CoTeO4 in P2_1/c; r2SCAN; bulk elastic modulus 167 GPa
Na5Sn2 in R-3m; r2SCAN; bulk elastic modulus 21 GPa
VAgAl in P4/nmm; r2SCAN; bulk elastic modulus 132 GPa
BaZnS2 in Pnma; r2SCAN+rVV10; bulk elastic modulus 56 GPa
MgGaAlS4 in I-4; r2SCAN; bulk elastic modulus 45 GPa
Co3Al2Si in P-3m1; r2SCAN; bulk elastic modulus 208 GPa
Mg5MnRh6 in Cmmm; r2SCAN; bulk elastic modulus 135 GPa
Pb27TiSn8Te36 in Pmm2; r2SCAN+rVV10; bulk elastic modulus 40 GPa
CaFe2O4 in Cmcm; r2SCAN+U+rVV10; bulk elastic modulus 183 GPa [experiment: CaFe2O4 (Pnma): bulk modulus 159 GPa (single crystal, single-crystal X-ray diffraction under pressure)]
Ba4Ti6Si4O25 in C2/m; r2SCAN+U; bulk elastic modulus 123 GPa
Ba7PbW16O48 in C2/m; r2SCAN+U; bulk elastic modulus 91 GPa
Ge5SeS4 in P21/c; r2SCAN+rVV10; bulk elastic modulus 30 GPa